According to DFT-r2SCAN, MnPd4Cu3 (space group Im-3m) has a magnetic moment of 0.00 μB per atom. According to an optimally tuned hybrid, LiBeBO3 (space group P1) has a theoretical band-gap energy of 10.27 eV. At the r2SCAN+rVV10 level, BeHF (space group Cmce) shows a volumetric mass density of 1.56 g/cm³ and a cohesion energy of 4.10 eV per atom. At the r2SCAN+rVV10 level, epsilon-FeO(OH) (space group Pmn21) shows a volumetric mass density of 4.53 g/cm³, an energy relative to the most stable decomposition products of 5 meV atom⁻¹ and a cohesion energy of 4.72 eV per atom. When FeO(OH) (goethite, Pnma) is measured, the density is 4.26 g/cm³ (X-ray density). At the DFT-r2SCAN level, BaCaThO4 (space group Pmc21) shows a magnetic moment of 0.00 μB per atom. According to r2SCAN+rVV10, K2AgAuCl6 (space group P21/c) has a ΔHf of -1.29 eV per atom. According to r2SCAN+U, NiMo2O7 (space group R-3) has a volumetric mass density of 3.34 g/cm³. According to r2SCAN+rVV10, Ba2ThP2S (space group P63/mmc) has a ΔHf of -1.83 eV per atom. At the DFT-r2SCAN level, L12 hafnium trialuminide (space group Pm-3m) shows a modulus of rigidity of 71 GPa and a Young modulus of 177 GPa. At the r2SCAN+rVV10 level, Cs2HgSnPo4 (space group C2) shows a magnetic moment of 0.00 μB per atom. According to DFT-r2SCAN, Li2MgCr2O8 (space group P-3) has a magnetic moment of 0.00 μB per atom. At the DFT-PBE level, Cu3FeS4 (space group P21/m) shows a largest atom-resolved magnetic moment of 2.75 μB, a magnetization of 0.00 T, a magnitude of the spin polarisation P at the Fermi energy of 0.0 % and an energy of the lowest non-ferromagnetic order relative to the ferromagnetic state of -208 meV per magnetic atom. At the DFT-r2SCAN level, Ra3PbO5 (space group P4/ncc) shows a ΔHf of -2.15 eV per atom. According to r2SCAN+rVV10, CsSrP (space group P4/nmm) has a ΔHf of -0.93 eV per atom. According to r2SCANh, BaCd(CO3)2 (space group R-3) has a magnetic moment of 0.00 μB per atom. At the DFT-r2SCAN level, Mn2RhAl (space group I4/mmm) shows a largest atom-resolved magnetic moment of 3.73 μB, a magnetization of 0.00 T, a magnitude of the spin polarisation P at the Fermi energy of 0.0 % and an energy of the lowest non-ferromagnetic order relative to the ferromagnetic state of -68.6 meV per magnetic atom. According to DFT-r2SCAN, Pb4MnTe5 (space group P-3m1) has a magnetic moment of 0.00 μB per atom. At the DFT-r2SCAN level, Eu2Pt2In (space group C2/c) shows a cell volume per atom of 23.8 Å³/atom. At the DFT-PBE level, B19 TiPd shows a cell volume per atom of 15.7 Å³/atom. Measurements on TiPd (Pm-3m) find a volume of 16.08 Å³/atom (diffraction). According to DFT-PBE, AlPCl8 (space group P-4) has a magnetic moment of 0.00 μB per atom. According to DFT-PBE, NdMo2SiC (space group Cmcm) has a cell volume per atom of 16.9 Å³/atom. At the r2SCAN+rVV10 level, NaLi2As (space group Pnma) shows a volumetric mass density of 2.46 g/cm³, an energy relative to the most stable decomposition products of 12 meV atom⁻¹ and a cohesion energy of 2.57 eV per atom. According to r2SCAN+rVV10, Na2CdSe2 (space group P21/m) has a cell volume per atom of 25.2 Å³/atom. At the DFT-r2SCAN level, EuRhGa3 (space group Cmcm) shows a largest atom-resolved magnetic moment of 6.71 μB, a magnetization of 0.00 T, a magnitude of the spin polarisation P at the Fermi energy of 0.0 % and an energy of the lowest non-ferromagnetic order relative to the ferromagnetic state of -10 meV per magnetic atom.